Computed values

Within HSE06+D3(BJ), Ta4Se3S5 (Cm) (Cm order with 50% unlike pairs) is found to have a N(E) within ~0.4 eV of E_F of 0.366 states/eV per atom.

PtI₂Br (C2/c, no. 15) ((001) biaxial strain, ε = -1%) was studied in r2SCAN0, where its calculated bandgap energy equals 1.83 eV.

Pb2MnTe4 (R-3m) was studied in r2SCAN+rVV10, where its N(E) within ~0.2 eV of E_F equals 0.470 states/eV per atom, its spin polarization ratio near the Fermi energy equals 51.35 % and its maximum spin magnetic moment on a single atom equals 4.049 μB.

Ca₂HfNb₃Ir₄ (C222, no. 21) (4 GPa) was studied in LAK, where its N(E) within ~0.2 eV of E_F equals 0.338 states/eV per atom.

cadmium metagermanate (CdGeO₃) (R3̄c, no. 167) (5 GPa) was studied in HSE06+D3(BJ), where its calculated bandgap energy equals 3.09 eV.

Within PBEsol, Nd2InGa (P4/mmm) is found to have a spin polarization ratio near the Fermi energy of 71.67 % and a maximum spin magnetic moment on a single atom of 3.389 μB.

Within PBE0, tetragonal zircon bismuth vanadate (I4₁/amd, no. 141) ((001) biaxial strain, ε = +1.2%) is found to have a calculated bandgap energy of 4.59 eV.

Within HSE06+D3, C₆N₁₂O₁₆ (P2₁/c, no. 14) (2 GPa) is found to have a V/N of 10.8 Å^3/atom. Experimentally, C6N12O16 (P21/c) at ambient pressure has a volume of 12.14 Å³/atom (298 K, diffraction).

Ge₆Si₅C₅ (Cm, no. 8) was studied in OFR2, where its N(E) within ~0.4 eV of E_F equals 0.229 states/eV per atom.

Within PBEsol, Fe₂Co₂In (R3̄m, no. 166) is found to have a V/N of 12.5 Å^3/atom.

LiGa₃ (Cmmm, no. 65) (in the ZnGa₃ lattice) was studied in r2SCAN-L, where its N(E) within ~0.2 eV of E_F equals 0.334 states/eV per atom and its average electron speed at the Fermi level equals 11.65 10⁵ m/s.

Cd₂HfZrN₄ (P2/m, no. 10) (in the Mg₂HfZrN₄ lattice) was studied in HISS+SOC, where its Debye temperature Θ_D from the average sound velocity equals 543.3 K.

Within HSE06, UCuAs2 (P4/nmm) (remark: doubtful: it includes the strain energy of another functional's geometry) is found to have a formation energy of -0.85 eV/atom.

Within rev-vdW-DF2, HfTa₂Te₆ (C2/m, no. 12) is found to have a formation energy of -0.47 eV/atom.

Within PBEsol, TiCu2Ga5 (I4/mmm) is found to have a N(E) within ~0.2 eV of E_F of 0.294 states/eV per atom.

Within PET-OMat-S (machine-learned potential), RuAsS (P21) is found to have a Voigt–Reuss–Hill shear modulus of 101.4 GPa, a polycrystalline Young's modulus (Hill) of 246.5 GPa, a Poisson's ratio (Voigt–Reuss–Hill average) of 0.215, a speed of sound (longitudinal, polycrystalline) of 6.344 km s⁻¹, an aggregate shear-wave velocity V_S of 3.821 km s⁻¹ and a Debye temperature Θ_D from the average sound velocity of 493.4 K.

Ti₄RuAu (P4/mmm, no. 123) was studied in PBEsol, where its V/N equals 15.7 Å^3/atom.

Within rVV10, Fe₆Co₂PtNi (P4mm, no. 99) (remark: doubtful: it includes the strain energy of another functional's geometry) is found to have a formation energy of 0.00 eV/atom.

Within LDA, CaInBr6 (Fm-3m) is found to have a bulk modulus B of 28 GPa.

GeTeF₆ (R3̄, no. 148) (5 GPa) was studied in PBEsol, where its mass per unit volume equals 4.624 g/cc, its mean NN distance equals 2.090 Å, its minimum first-shell distance around F equals 2.077 Å, its distance from fluorine to the furthest atom in its first coordination sphere equals 2.184 Å and its relative volume variation equals -28.30 %.

Within PBE0, BiCl₅ (P6₃/mmc, no. 194) is found to have a calculated bandgap energy of 2.51 eV.

Tb3VB5C2 (Cmcm) was studied in PBE, where its a equals 3.545 Å, its b-axis length equals 15.30 Å and its lattice constant c equals 9.271 Å.

Within MVS, YRh₂GaPb (P4/nmm, no. 129) is found to have a N(E) within ~0.2 eV of E_F of 0.588 states/eV per atom.

Fe₅Pb (P3̄m1, no. 164) was studied in LDA, where its N(E) within ~0.2 eV of E_F equals 0.764 states/eV per atom, its spin polarization ratio near the Fermi energy equals -23.05 % and its maximum spin magnetic moment on a single atom equals 2.457 μB.

Within r2SCAN+D3(BJ), LuVPO (Pmma) (on the lattice of LuVAsO) is found to have a net magnetic moment μ of 0.00 μB per atom.

Within PBEsol, ScTa₃ (Fm3̄m, no. 225) is found to have a bulk modulus B of 157 GPa.

Within SG4, MgGa₂SiAs₄ (C2, no. 5) is found to have a V/N of 22.9 Å^3/atom.

LaCo₂Ga₂ (P4/nmm, no. 129) was studied in PET-OMat-S (machine-learned potential), where its V/N equals 17.4 Å^3/atom.

Within mBEEF, L10 AuCu (P4/mmm, no. 123) is found to have a V/N of 14.2 Å^3/atom. Measurements on it find a volume of 14.39 Å³/atom (diffraction).

Within HSE12, V2GaC (P63/mmc) (+2% biaxial strain in the (0001) plane) is found to have a V/N of 11.8 Å^3/atom.

Within r2SCAN, SnHg₅SeTe₅ (Pm, no. 6) is found to have a N(E) within ~0.4 eV of E_F of 0.303 states/eV per atom.

KLuO₂ (P6₃/mmc, no. 194) was studied in OFR2, where its hole effective mass m_h* harmonically averaged over directions equals 1.280 m_e.